Calculated properties

r2SCAN predicts that ZnRuNb6 [Pm-3] has a calculated band gap of 0.0 eV.

DD-r2SCANH with spin-orbit coupling gives AlGa3O6 [R-3] a calculated band gap of 6.2 eV. As measured, Al0.5Ga1.5O3 (alloy, monoclinic beta, C2/m) has a band gap of 5.15 eV (film, XPS energy loss onset).

HSE06 gives Cd9Hg2Sr [I41/amd] a calculated band gap of 0.0 eV.

HSE06 gives Cr4Al3ZnMg4S16 [P2/m] a calculated band gap of 0.0 eV.

HSE06 with spin-orbit coupling predicts that BiBaBS4 [C2/m] has a calculated band gap of 2.3 eV. When it is measured, the band gap is 2.34 eV (experimental value quoted from Geng et al.).

an optimally tuned hybrid with spin-orbit coupling gives ZnHfN2 [P3m1] a calculated band gap of 3.3 eV.

G0W0 with spin-orbit coupling gives monoclinic gallium(III) sulfide [Cc] a calculated band gap of 3.4 eV. Measurements on Ga2S3 (Cc) find a band gap of 3.2 eV.

HSE06 predicts that Zr16InLu15O56 [C2] has a calculated band gap of 5.6 eV.

PBEsol predicts that Fe4Y3HoGe8O28 [P1] (remark: 4f levels left out) has a calculated band gap of 1.0 eV.

an optimally tuned hybrid with spin-orbit coupling predicts that ScNa3Br6 [P-31c] has a calculated band gap of 6.9 eV.

HSE06 gives Nb4Bi5NaO18 [Cm] a calculated band gap of 4.1 eV. Experimentally, Na0.5Bi2.5Nb2O9 (alloy, Aurivillius, Cmc21) has an optical gap of 3.46 eV (ceramic, 298 K, Tauc-Lorentz gap, spectroscopic ellipsometry).

HSE06 gives Cd2TeSe [P-4m2] a calculated band gap of 1.3 eV.

r2SCAN+rVV10 predicts that Nb2Fe3Co [P63/mmc] has a calculated band gap of 0.0 eV.

HSE06 predicts that CaGa2S4 (calcium thiogallate) [Cccm] has a calculated band gap of 3.7 eV. In experiments on CaGa2S4 (orthorhombic, Fddd), the band gap is 4.2 eV.

HSE06 gives GaZn3AgS5 [P1] a calculated band gap of 2.9 eV.

B3LYP predicts that Ag8LuLa7O16 [R-3m] has a calculated band gap of 4.4 eV.

r2SCAN+rVV10 gives monoclinic TaBiBa2O6 a calculated band gap of 2.8 eV. In the lab, TaBiBa2O6 (R-3) shows a band gap of 3.2 eV (film, 40 nm, optical absorption).

G0W0 with spin-orbit coupling predicts that ZrGe2O6 [C2/c] has a calculated band gap of 7.1 eV.

GW (G0W0@r2SCAN) gives SrNa2O2 [P-3m1] (start: r²SCAN) a calculated band gap of 5.2 eV.

HSE06 gives TaZn2N3 [P63mc] a calculated band gap of 3.6 eV. Experimentally, TaZn2N3 (alloy, P63mc) has a band gap of 2.4 eV (film, UV-Vis absorption).

HSE06 predicts that PdBaP2O7 [Pnma] has a calculated band gap of 2.7 eV.

HSE06 gives Nb4In3Bi8PO28 [P2/m] a calculated band gap of 0.8 eV.

HSE06 gives Au2GeTe2Se [Cmc21] a calculated band gap of 0.0 eV.

HSE06 predicts that V3Sc2O8 [C2/m] has a calculated band gap of 0.0 eV.